Al3In2As4Sb (#160), under uniaxial strain of +0.8% in the [11-20] direction / DFT (PBEsol) / unit cell dimension a: 4.201 Å / c lattice constant: 51.30 Å / mass density: 4.625 g/cm3 / ⟨dNN⟩: 2.509 Å / minimum distance from Al to its nearest neighbors: 2.449 Å / longest Al–neighbour distance in the first coordination sphere: 2.620 Å
Ni9Fe2Mn (#65) / DFT (PBEsol) / unit cell dimension a: 4.948 Å / unit-cell edge length b: 14.84 Å / c lattice constant: 3.495 Å / mass density: 8.995 g/cm3 / ⟨dNN⟩: 2.456 Å / minimum distance from Mn to its nearest neighbors: 2.474 Å
PdSe2 (palladium diselenide) (#205) / DFT (PBEsol) / unit cell dimension a: 6.151 Å / mass density: 7.546 g/cm3 / ⟨dNN⟩: 2.491 Å [experiment: PdSe2 (distorted pyrite-type orthorhombic, Pbca): density 6.77 g/cm³]
B1 magnesia / DFT (PBE) / unit cell dimension a: 4.247 Å / mass density: 3.495 g/cm3 / ⟨dNN⟩: 2.123 Å [experiment: a = 4.21 Å (face-centered cubic, single crystal), density 3.584 g/cm³ (rock salt, 298 K, X-ray density)]
Nb3Ca2NaO10 (#123) / DFT (PBE) / unit cell dimension a: 3.918 Å / c lattice constant: 15.03 Å / mass density: 3.898 g/cm3 / ⟨dNN⟩: 2.070 Å
HfMoP2 (#164), under uniaxial strain of +3.6% in the [11-20] direction / DFT (PBE) / unit cell dimension a: 3.334 Å / c lattice constant: 6.671 Å / mass density: 8.529 g/cm3 / ⟨dNN⟩: 2.523 Å / minimum distance from Mo to its nearest neighbors: 2.490 Å / longest Mo–neighbour distance in the first coordination sphere: 2.505 Å
IrMn (P4/mmm), +2.4% biaxial strain in the (001) plane / DFT (PBEsol) / unit cell dimension a: 2.728 Å / c lattice constant: 3.504 Å / mass density: 15.74 g/cm3 / ⟨dNN⟩: 2.606 Å / minimum distance from Ir to its nearest neighbors: 2.606 Å / longest Ir–neighbour distance in the first coordination sphere: 2.728 Å [experiment: unstrained IrMn (P4/mmm): a = 2.726, c = 3.643 Å (diffraction)]
AlB5P6 (#38) / rev-vdW-DF2 / unit cell dimension a: 7.064 Å / unit-cell edge length b: 3.298 Å / c lattice constant: 17.55 Å / mass density: 2.167 g/cm3 / ⟨dNN⟩: 1.890 Å / minimum distance from Al to its nearest neighbors: 2.127 Å
ordered In0.125Ga0.875P (#156), (0001) in-plane biaxial strain of +3% / DFT-LDA / unit cell dimension a: 3.953 Å / c lattice constant: 25.10 Å / mass density: 4.159 g/cm3 / ⟨dNN⟩: 2.362 Å / minimum distance from P to its nearest neighbors: 2.338 Å / longest P–neighbour distance in the first coordination sphere: 2.525 Å
ordered In0.5Ga0.5N (#31), under uniaxial strain of -2% in the [010] direction / DFT (PBE) / unit cell dimension a: 3.412 Å / unit-cell edge length b: 5.827 Å / c lattice constant: 5.504 Å / mass density: 6.450 g/cm3 / ⟨dNN⟩: 2.005 Å / minimum distance from Ga to its nearest neighbors: 1.936 Å
MoW2Si6 (#69) / DFT (PBE) / unit cell dimension a: 4.560 Å / unit-cell edge length b: 7.870 Å / c lattice constant: 13.69 Å / mass density: 8.546 g/cm3 / ⟨dNN⟩: 2.609 Å / minimum distance from Si to its nearest neighbors: 2.600 Å
Pb2Ag2ZrCa (#189), pressurized to 2 GPa / DFT (PBE) / unit cell dimension a: 7.282 Å / c lattice constant: 9.257 Å / mass density: 8.923 g/cm3 / ⟨dNN⟩: 2.935 Å / minimum distance from Pb to its nearest neighbors: 2.835 Å / longest Pb–neighbour distance in the first coordination sphere: 3.247 Å
Ti2CaO4 (#63), under uniaxial strain of +0.8% in the [010] direction / DFT (PBE) / unit cell dimension a: 3.065 Å / unit-cell edge length b: 9.889 Å / c lattice constant: 10.11 Å / mass density: 4.331 g/cm3 / ⟨dNN⟩: 2.061 Å / minimum distance from Ti to its nearest neighbors: 1.973 Å [experiment: Ti2CaO4 (Cmcm): a = 3.136, b = 9.727, c = 9.976 Å (diffraction, on the paper's own axes)]
β-sodium disulfide (#194), pressurized to 2 GPa / DFT (PBE) / unit cell dimension a: 4.421 Å / c lattice constant: 9.966 Å / mass density: 2.167 g/cm3 / ⟨dNN⟩: 2.504 Å / minimum distance from S to its nearest neighbors: 2.164 Å / longest S–neighbour distance in the first coordination sphere: 2.164 Å [experiment: NaS (β, Li2O2 type, P63/mmc) at ambient pressure: a = 4.494, c = 10.228 Å (X-ray diffraction), density 2.05 g/cm³]
GaInO3 (#155) / DFT (PBE) / unit cell dimension a: 5.345 Å / c lattice constant: 14.12 Å / mass density: 6.631 g/cm3 / ⟨dNN⟩: 2.057 Å / minimum distance from O to its nearest neighbors: 2.007 Å / longest O–neighbour distance in the first coordination sphere: 2.115 Å
LaI2 (lanthanum diiodide), free-standing 2D crystal / DFT (PBEsol) / unit cell dimension a: 3.878 Å / ⟨dNN⟩: 3.318 Å / thickness between the outermost atoms: 3.738 Å / minimum distance from I to its nearest neighbors: 3.318 Å / longest I–neighbour distance in the first coordination sphere: 3.878 Å
MoWS2Se2 (#156) / PBE+D3(BJ) / unit cell dimension a: 3.212 Å / c lattice constant: 12.40 Å / mass density: 7.522 g/cm3 / ⟨dNN⟩: 2.448 Å
PtTaTe4 (#12), pressurized to 4 GPa / PBE+D3(BJ) / unit cell dimension a: 13.52 Å / unit-cell edge length b: 3.736 Å / c lattice constant: 6.890 Å / mass density: 10.06 g/cm3 / ⟨dNN⟩: 2.714 Å / average distance from the Te site to its 3 nearest neighbors: 2.727 Å
Pt5CoGe5 (#11) / DFT (PBE) / unit cell dimension a: 6.297 Å / unit-cell edge length b: 3.631 Å / c lattice constant: 15.83 Å / angle β between the conventional lattice vectors a and c: 94.30 degrees
CdZnGeSiO6 (#146) / r2SCAN meta-GGA / unit cell dimension a: 4.953 Å / c lattice constant: 14.42 Å / mass density: 6.091 g/cm3 / ⟨dNN⟩: 1.866 Å / minimum distance from Ge to its nearest neighbors: 1.855 Å / longest Ge–neighbour distance in the first coordination sphere: 1.960 Å
Lu2Mn3Sb3O14 (C2/m) / PBE+U / unit cell dimension a: 12.46 Å / unit-cell edge length b: 7.307 Å / c lattice constant: 7.191 Å / angle β between the conventional lattice vectors a and c: 124.6 degrees
TiSnO2Se (#25) / DFT-LDA (remark: doubtful) / unit cell dimension a: 3.683 Å / c lattice constant: 4.390 Å / ⟨dNN⟩: 2.114 Å
PtSnS4 (#10), (100) in-plane biaxial strain of -1% / PBE+D3(BJ) / unit cell dimension a: 5.379 Å / unit-cell edge length b: 3.592 Å / c lattice constant: 6.188 Å / mass density: 6.140 g/cm3 / ⟨dNN⟩: 2.421 Å / minimum distance from Sn to its nearest neighbors: 2.538 Å
GaTlZnO4 (#160) / DFT (PBEsol) / unit cell dimension a: 3.385 Å / c lattice constant: 25.98 Å / mass density: 7.799 g/cm3 / ⟨dNN⟩: 1.999 Å / minimum distance from Ga to its nearest neighbors: 1.934 Å / longest Ga–neighbour distance in the first coordination sphere: 1.961 Å